crystal; symmetry; case; theory; remark; result; experimental value
IrUGe; Pnma, #62; -; r2SCAN; -; "shear modulus G 54 GPa; modulus of elasticity 145 GPa"; -
LiSbO3 (lithium antimonate); R-3, #148; -; r2SCAN; -; "shear modulus G 27 GPa; modulus of elasticity 72 GPa"; -
SrTlCl3; Cmcm, #63; -; r²SCAN+rVV10; -; "crystal density 4.37 g/cm3; energy above the convex hull of competing phases 43 meV per atom; atomization energy per atom 3.83 eV/atom"; -
MnZnCl4; P2_1/c, #14; double counting: following, bands: r2scan, kelvin: 600, wavelength: 633; r²SCAN+DMFT at 600 K with no U on the anions; -; "paramagnetic-phase gap from DMFT optics 4.0 eV; DMFT reflectance at 633 nm 9 %; absorption coefficient at a wavelength of 633 nm from dynamical mean-field theory 0.0 per μm; photon energy at which an insulator's DMFT absorption coefficient reaches 5 μm⁻¹ 5.3 eV; share of incident solar energy absorbed by a 200 nm thin film in DMFT 0.0 %"; -
Ga3Zn3Sc2; Pmmm, #47; -; isotropic Eliashberg theory in r²SCAN; -; r2SCAN superconducting transition temperature from isotropic Eliashberg theory 0.1 K; -
Ni2Fe5; I4/mmm, #139; -; r2SCAN; -; V/N 11.5 Å³/atom; -
Au3CsSe2; P-3m1, #164; -; HSE06 with spin-orbit coupling; -; "signed inversion gap at the HSE06 level (positive if normal, negative if inverted) 2.50 eV; bandgap calculated using HSE06 with SOC 2.46 eV; topological energy gap from the HSE06 hybrid functional 0.00 eV"; -
ZnPtGe; F-43m, #216; -; Meep, on r²SCAN; -; "WGP extinction ratio at 365 nm 25.7 dB; pass-axis transmittance of the wire grid at 365 nm 66 %"; -
pyrochlore lutetium stannate; -; -; r²SCANh; -; net magnetization 0.00 μB per atom; -
ZnHgTeS (11-20); R3m, #160; -; r2SCAN; -; ionisation energy 5.56 eV; -
ThTe2I2; C2/m, #12; -; rev-vdW-DF2; -; V/N 39.5 Å³/atom; volume 39.44 Å³/atom (diffraction)
Li2ZrO3; C2/m; -; r2SCAN; -; net magnetization 0.00 μB per atom; -
SnH6S2Cl6 (10-12); P321, #150; -; r²SCAN+rVV10; perhaps lowered by a distortion; surface energy σ 0.14 J/m²; -
WY3O7; Cmcm, #63; -; HSE06, on the structure from r²SCAN+U+rVV10; -; ε_inf 4.21; -
Mg5O10As2; P-1, #2; -; r²SCAN+U; -; "shear modulus G 43.9 GPa; modulus of elasticity 107 GPa"; -
Nd3ZnO; Cmcm; -; r2SCAN; -; "crystal density 7.26 g/cm3; energy above the convex hull of competing phases 2 meV per atom; total DOS at the Fermi energy 0.67 per eV per atom"; -